We ran r²SCAN on B2W3 (P4/mbm) and found that its unit-cell parameter a is 6.031 Å, its lattice constant c is 3.155 Å, its crystal density is 16.59 g/cm^3, its average distance from each atom to its closest neighbor is 2.225 Å and its shortest interatomic contact is 1.994 Å.
We ran r²SCAN on BiIn4Te2 (I4_1/amd) and found that its unit-cell parameter a is 9.785 Å and its lattice constant c is 9.641 Å.
When H2O5V2 (C2/m) is calculated with MS0, the net magnetization is 0.22 μB per atom.
When CeOsSi3 (I4mm) is calculated with r²SCAN, the unit-cell parameter a is 4.194 Å and the lattice constant c is 9.981 Å.
We ran DD-r2SCANH on AgSnInSe3 (Cmcm) and found that its theoretical widest DOS gap near the Fermi level E_F is 1.254 eV and its theoretical ε(lowest unoccupied) − ε(highest occupied) is 1.254 eV.
When Cr substituting for Hf in HfO2 (P42/nmc) (1 in 8) is calculated with LMBJ, the total spin moment m_s of the cell is 2 Bohr magnetons and the largest single-site spin moment (m_max) is 1.604 Bohr magnetons.
When a Ga_In center (5-fold site) in Ag2CaIn2 (Fmmm) (substituted fraction x = 1/12) is calculated with r²SCAN (remark: doubtful: it includes the strain energy of another functional's geometry), the substitution energy is -0.07 eV.
When a (001)-oriented surface of C2RuU2 (I4/mmm) (6.2 Å thick layer) is calculated with LDA, the workfunction is 3.46 eV.
We ran HSE12s on a (110) thin film of AuCaInMg (approximately 12 Å thick, indexed in the ordered unit cell, with Cd on the outermost In sites) (remark: doubtful) and found that its electronic DOS in a window of about ±0.2 eV centered on the Fermi energy is 0.509 states/eV per atom.
When O5SnTe (C2/c) is calculated with HSE06, the strong-absorption onset (α = 10 μm⁻¹) is 4.339 eV, the reflectance R at λ = 589 nm is 8.505 %, the 589 nm refractive index is 1.823, the extinction coefficient at 589 nm is 0.000, the 193 nm refractive index is 1.641 and the extinction coefficient at 193 nm is 0.512.
We ran MACE-MPA-0 (machine-learned potential) on AuCa4Zn (P4/mmm) and found that its incompressibility is 26 GPa.
We ran r²SCAN on the (11-20) surface of TaWMo2C4 (P3m1) (7.3 Å film) and found that its electronic DOS in a window of about ±0.2 eV centered on the Fermi energy is 0.533 states/eV per atom.
We ran HSE03 on a neutral Rh_V center in Rh3V (P6_3/mmc) (24 atoms per supercell) and found that its electronic DOS in a window of about ±0.4 eV centered on the Fermi energy is 0.710 states/eV per atom.
When Hf5Te6Ti (P-62m) is calculated with PET-OMat-S (machine-learned potential), the E_f is -0.66 eV/atom.
When Ga8Pt6Si (R-3) is calculated with GGA-PBEsol, the E_f is -0.60 eV/atom.
As measured, undoped AgNCO (Cmcm) has an optical gap of 4.0 eV (optical). When Na substituting for Ag in AgNCO (Cmcm) (8.33% Na) is calculated with HSE06+D3(BJ), the theoretical widest DOS gap near the Fermi level E_F is 3.721 eV and the theoretical ε(lowest unoccupied) − ε(highest occupied) is 3.721 eV.
We ran OFR2 on a neutral Ti interstitial in Ti5Al2N3 (R-3m) (40-atom cell) and found that its electronic DOS in a window of about ±0.4 eV centered on the Fermi energy is 0.489 states/eV per atom.
We ran GGA-PBEsol on a neutral Mg-on-Ge antisite in MgRu2Ge2 (P4/mbm) (30-atom cell, from the pure elements) and found that its energy of formation is 0.22 eV.
We ran vdW-DF2 on C4NbSi2W (P3m1) and found that its electronic DOS in a window of about ±0.2 eV centered on the Fermi energy is 0.369 states/eV per atom.
We ran GGA-PBEsol on a (010)-oriented surface of ClMnS2Sb (Pnma) (7.5 Å thick layer) (remark: not the ground state) and found that its ionization potential is 5.01 eV.
When C3Nb4V2 (P31m) is calculated with MACE-MPA-0 (machine-learned potential), the volume per atom is 13.1 A^3/atom.
We ran r²SCAN on a neutral Al vacancy in CrPt2Al (P4/mmm) (32-atom cell, from the pure elements) and found that its energy of formation is 2.71 eV.
When a (11-20)-oriented surface of Ga2In3P2Sb3 (R3m) (6.5 Å thick layer) is calculated with LDA, the ionization potential is 4.99 eV.
When Ta5Mo2 (R-3m) is calculated with r2SCAN+SOC, the electronic DOS in a window of about ±0.4 eV centered on the Fermi energy is 0.901 states/eV per atom.